Simulation summary

Sr$_{2}$SnH$_{8}$ (C2/m) was studied in DFT-HSE06, where its calculated energy gap equals 3.19 eV.
Within DFT-PBEsol, TiSn$_{3}$S$_{7}$Se (R3m) (-2% [0001] uniaxial strain) is found to have a calculated energy gap of 0.27 eV.
Within DFT-HSE06, Ta$_{3}$MoN$_{2}$ (P3m1) (under biaxial strain of +3% in the (0001) plane, other dimensions fixed) is found to have a calculated energy gap of 0.00 eV.
Within DFT-PBEsol, YSc$_{2}$InN (P4/mmm) (biaxial ε$_{∥}$ = -1.5%, (100) plane) is found to have a calculated energy gap of 0.00 eV.
ScCu2O4 (I41/a) (on the lattice of GdCu2O4) was studied in HISS, where its calculated energy gap equals 0.00 eV.
As measured, unstrained AgAlTe2 (chalcopyrite, I-42d) has a band gap of 2.27 eV (300 K). AgAlTe2 (I-42d) (-1.5% biaxial strain in the (100) plane) was studied in DFT-r2SCAN, where its calculated energy gap equals 1.72 eV.
Within HSE06+D3, C$_{18}$H$_{4}$Cl$_{4}$N$_{4}$S$_{4}$ (P$\bar{1}$) is found to have a calculated energy gap of 1.99 eV.
Measurements on Sr2TiO4 (I4/mmm) find a band gap of 3.52 eV (powder, 295 K, diffuse reflectance). Within DFT-HSE06, Ruddlesden-Popper strontium orthotitanate is found to have a calculated energy gap of 3.54 eV.
Within MS1, NbSn$_{2}$PtSe$_{8}$ (P2/m) is found to have a calculated energy gap of 0.00 eV.
TaPb$_{2}$ (P6$_{2}$22) was studied in SOGGA, where its calculated energy gap equals 0.00 eV.
Within DFT-HSE06, ZnBi$_{2}$ (P$\bar{3}$m1) (+1.8% [1$\bar{1}$00]/[0001] shear strain) is found to have a calculated energy gap of 0.00 eV.
PbMgSe$_{2}$ (P4/mmm) was studied in M06-SX (remark: doubtful: so small a gap may close between the k-points), where its calculated energy gap equals 0.09 eV.
Li$_{2}$PbSnS$_{2}$Se$_{2}$ (P2) was studied in DFT-HSE06, where its calculated energy gap equals 2.63 eV.
Within DFT-HSE06, NaSrSbCl$_{6}$ (P312) (same cell size and shape as NaCaSbCl$_{6}$) is found to have a calculated energy gap of 4.25 eV.
Ti3FeCu (Fmmm) was studied in DFT-r2SCAN, where its calculated energy gap equals 0.00 eV.
Within DFT-r2SCAN, Y$_{2}$Fe$_{2}$In (Cmmm) (biaxial ε$_{∥}$ = +1.6%, (010) plane) is found to have a calculated energy gap of 0.00 eV.